A neutral palladium vacancy (4-fold site) in Y$_{2}$IrPd$_{3}$Ga$_{4}$ (P-4m2) (30-atom supercell) was studied in r²SCAN+SOC, where its density of states within about 0.4 eV of the Fermi energy equals 0.522 states/eV per atom. Within DFT-r2SCAN, a neutral silicon vacancy in Ag$_{3}$SiTe$_{4}$ (Pmn2$_{1}$) (32-atom supercell) is found to have a density of states within about 0.4 eV of the Fermi energy of 0.482 states/eV per atom. Within DFT (LDA), a gold dopant on a lead site in lead dioxide (PbO$_{2}$) (Pnma) (1 of 8 replaced) is found to have a density of states within about 0.4 eV of the Fermi energy of 0.184 states/eV per atom. Within rMS-RPBEl, a rhodium dopant on a silver site in L12 Pt$_{3}$Ag (Pm-3m) (1 of 8 replaced) is found to have a density of states within about 0.4 eV of the Fermi energy of 0.992 states/eV per atom. Within DFT (LDA), Ca2CoWO6 (Fm-3m) is found to have a density of states within about 0.4 eV of the Fermi energy of 0.380 states/eV per atom, a spin polarization near the Fermi level of -51.50 % and a largest on-site spin moment of 2.505 μ_B. A neutral Sr vacancy in SrAu4Sb (F-43m) (24-atom cell) was studied in r²SCAN+D4, where its density of states within about 0.4 eV of the Fermi energy equals 0.366 states/eV per atom. Within DFT (LDA), VMo (Pm-3m) is found to have a density of states within about 0.4 eV of the Fermi energy of 0.871 states/eV per atom. B2 TiRu (Pm-3m) was studied in DFT-r2SCAN, where its density of states within about 0.4 eV of the Fermi energy equals 0.248 states/eV per atom. FGT (Fe$_{3}$GeTe$_{2}$) (P6$_{3}$/mmc) was studied in r²SCAN+D3(BJ), where its density of states within about 0.4 eV of the Fermi energy equals 0.498 states/eV per atom, its spin polarization near the Fermi level equals -0.64 % and its largest on-site spin moment equals 2.814 μ_B. Experimentally, it has an ordered moment of 1.625 μB (for Fe, saturation moment per Fe at 0 K). Within r²SCAN+SOC, a neutral copper antisite on the zinc site (site 1 of 3) in TaCu$_{4}$Zn$_{5}$ (P4/mmm) (40-atom supercell) is found to have a density of states within about 0.4 eV of the Fermi energy of 0.287 states/eV per atom. Within HSEsol, Nb$_{5}$Mo (C2/m) is found to have a density of states within about 0.4 eV of the Fermi energy of 0.998 states/eV per atom. 2H-tantalum diselenide was studied in r²SCAN+D3(BJ), where its density of states within about 0.4 eV of the Fermi energy equals 0.629 states/eV per atom. Within DFT-PBEsol, ZrTa$_{2}$MoSiGe (C2) is found to have a density of states within about 0.4 eV of the Fermi energy of 0.697 states/eV per atom and an enthalpy of mixing ΔH$_{mix}$ from the Fmm2 end members ZrTa$_{2}$MoSi$_{2}$ and ZrTa$_{2}$MoGe$_{2}$ of 5.796 meV/atom. Sn substituting for Nb in Nb3S4 (P63/m) (1 in 12) was studied in DFT-PBEsol, where its density of states within about 0.4 eV of the Fermi energy equals 0.396 states/eV per atom. A cobalt dopant on an iridium site in LaCuIrGe$_{2}$ (I-4m2) (1 of 5 replaced) was studied in AM05, where its density of states within about 0.4 eV of the Fermi energy equals 0.664 states/eV per atom, its spin polarization near the Fermi level equals -7.90 %, its total spin moment per cell equals 1.377 μ_B and its largest on-site spin moment equals 1.028 μ_B. HfV6P4 (P-6m2) was studied in HSEsol, where its density of states within about 0.4 eV of the Fermi energy equals 0.566 states/eV per atom. Within DFT-HSE06, a gallium dopant on an aluminum site (site 3 of 5) in Mo$_{2}$PtAl$_{9}$ (R3) (1 of 36 replaced) (remark: doubtful: the cells may differ in a second way, such as a distortion that only some of them made, so their differences needn't come from the stated change) is found to have a density of states within about 0.4 eV of the Fermi energy of 0.275 states/eV per atom. Within r²SCAN+D4, a neutral Ag vacancy (6-fold site) in Ca6Ag16N (Im-3m) (46-atom cell) is found to have a density of states within about 0.4 eV of the Fermi energy of 0.356 states/eV per atom. A neutral silicon vacancy (site 2 of 5) in Si$_{5}$C (P-3m1) (36-atom supercell) was studied in DFT (LDA), where its density of states within about 0.4 eV of the Fermi energy equals 0.172 states/eV per atom. A neutral titanium antisite on the iridium site in Ti$_{3}$Ir$_{2}$Ge$_{3}$ (P-62m) (24-atom supercell) was studied in DFT-r2SCAN (remark: doubtful: the average over energy may be far from the value at the Fermi level itself, and can even change the other way), where its density of states within about 0.4 eV of the Fermi energy equals 0.636 states/eV per atom. A neutral silver vacancy (site 3 of 3) in Ca$_{2}$Ag$_{4}$ZnAl$_{3}$ (P-4m2) (30-atom supercell) was studied in DFT-PBEsol, where its density of states within about 0.4 eV of the Fermi energy equals 0.482 states/eV per atom. InSn2Se4 (I-42d) was studied in DFT-r2SCAN, where its density of states within about 0.4 eV of the Fermi energy equals 0.263 states/eV per atom. CeNiB$_{4}$ (I4/mmm) was studied in LDA+U, where its density of states within about 0.4 eV of the Fermi energy equals 0.930 states/eV per atom. Ga$_{3}$Al$_{3}$N$_{5}$P (Cm) was studied in DFT-PBEsol, where its density of states within about 0.4 eV of the Fermi energy equals 0.029 states/eV per atom.